Crystal & Symmetry & System & Theory & Remark & Result & expt. \\
\hline
NiS & Fm-3m & +0.5% isotropic strain within the (001) plane & CHGNet 0.3.0 (machine-learned potential) & - & energy relative to the unstrained cell 1.438 meV/atom; mean in-plane stress, positive in tension 2.949 GPa & - \\
FeCoMnNi & Pmmm & - & revTPSS & - & computed band gap 0.00 eV & - \\
AuGaSeTe & - & sheet & DFT-PBEsol & - & density of states within about 0.2 eV of the Fermi level 0.645 states/eV per atom; mean in-plane Young's modulus of the sheet 13.48 N/m & - \\
rock-salt LiBr & - & - & RPBE & - & volume 22.1 Å³ per atom & volume 20.81 Å³/atom (diffraction) \\
Pb8Cd2S5Te5 & Cm & - & DFT-r2SCAN & doubtful: it includes the strain energy of another functional's geometry & formation energy -0.54 eV per atom & - \\
Ga2Al2GeO8 & Cm & +2% uniaxial strain along [001], other dimensions held & DFT-PBEsol & - & mean distance to the nearest neighbour 1.840 Å; shortest distance from O to its first shell of neighbours 1.772 Å; longest distance from O to its first shell of neighbours 2.094 Å & - \\
HfVMn & Imma & - & DFT-PBE & - & volume 15.2 Å³ per atom & - \\
MoSeTe & P-3m1 & +2.4% biaxial strain in the (0001) plane & PBE0@PBE & - & computed smallest direct gap 2.204 eV & - \\
In2Ga2N3As & Pm & -0.75% uniaxial strain along [100] & DFT-PBE & - & volume 16.4 Å³ per atom & - \\
NaLi3V2F12 & P1 & - & PBE+U & - & largest spin moment on one atom 0.980 μB & - \\
ZrSiO4 & P2 & - & MACE-MPA-0+D3(BJ) (machine-learned potential) & - & volume 15.4 Å³ per atom & ZrSiO4 (I41/amd): volume 10.90 Å³/atom (diffraction) \\
Ru2Cu5Al5 & R3 & (0001) in-plane biaxial strain of +2%, no out-of-plane cell relaxation & PET-OMat-S (machine-learned potential) & - & energy relative to the unstrained cell 9.308 meV/atom; mean in-plane stress, positive in tension 5.122 GPa & - \\
BaFe2TiO6 & R3 & - & DFT-r2SCAN & - & computed band gap 1.52 eV & - \\
MnP-type NiSi & Pnma & -2% uniaxial strain along [001] & DFT-PBE & - & longest distance from Ni to its first shell of neighbours 2.677 Å; mean transverse strain 0.610 % & - \\
Rb2Ca2Cl5Br & Cmmm & - & PBE0@PBE & - & computed band gap 6.74 eV & - \\
stishovite (SiO2) & P42/mnm & +6.75% shear strain between [001] and [110] & DFT (LDA) & - & electron effective mass 0.46 electron masses & SiO2 (amorphous): electron mass 0.5 m_e (film, tunnelling effective mass, thermally grown thin oxide, Fowler-Nordheim tunnelling) \\